First-principles data

- hexagonal cadmium telluride: HSE06@PBE calculated VBM–CBM gap 1.3 eV [measured: CdTe (P63mc): band gap = 1.47 eV (film, UV-Vis absorption)]
- NiAs-type chromium antimonide, (10-10) surface plane, 13.9 Å film: DFT (r2SCAN) calculated VBM–CBM gap 0.0 eV [measured: bulk CrSb (P63/mmc): band gap = 0 eV (metallic, no gap)]
- Ga3AlN4 (Cm): GW (G0W0 from PBE) calculated VBM–CBM gap 3.4 eV [measured: Ga3AlN4 (alloy, P63mc): band gap = 3.95 eV (film, 106 nm, 300 K, spectroscopic ellipsometry)]
- CoGa, (110) film, about 12 Å thick, with Hf for the outermost Ga: DFT (PBEsol) calculated VBM–CBM gap 0.0 eV
- ordered MoS0.5Se1.5 (#11), 2D sheet, 2 layers: vdW-DF calculated VBM–CBM gap 1.2 eV
- HfSnO4 (P2/c), (001) surface, 5.3 Å film: HSE06@PBE calculated VBM–CBM gap 3.7 eV
- ordered Ba0.1Sr0.1Ca0.8 (#83), (110) surface plane, 6.2 Å film: DFT (r2SCAN) calculated VBM–CBM gap 0.0 eV
- Al3GaP3As (#160), (11-20) surface plane, 5.8 Å film: hybrid DFT (HSE06) (remark: doubtful: the step to a band edge, which was taken from another method's bands, may not hold here) calculated VBM–CBM gap 1.0 eV
- Cs5AgSeS2 (Cm): HSE06+D3(BJ) calculated VBM–CBM gap 1.7 eV
- SrF2 (strontium fluoride), (111)-oriented film, about 10 Å thick, with H for the outermost F: DFT (PBE) calculated VBM–CBM gap 4.4 eV
- ordered InSe0.5S0.5 (#8): HSE06@PBE calculated VBM–CBM gap 1.2 eV
- ZB gallium(III) arsenide: PBE0@PBE calculated VBM–CBM gap 1.5 eV [measured: band gap = 1.35 eV (direct)]
- yttrium gallium aluminum oxide (YGaAl2O6) (#155): MS2 calculated VBM–CBM gap 3.0 eV
- gallium aluminum arsenide (Ga2AlAs3) (#44): PBE0@PBE calculated VBM–CBM gap 2.0 eV
- Ca2NH (calcium nitride hydride) (#164): DFT (PBEsol) calculated VBM–CBM gap 1.6 eV
- ordered In0.8Ga0.2P (#160), (11-20) surface plane, 8.2 Å film: DFT (r2SCAN) calculated VBM–CBM gap 1.7 eV [measured: bulk In0.8Ga0.2P (alloy, F-43m): band gap = 1.54 eV (single crystal, 300 K, direct, absorption)]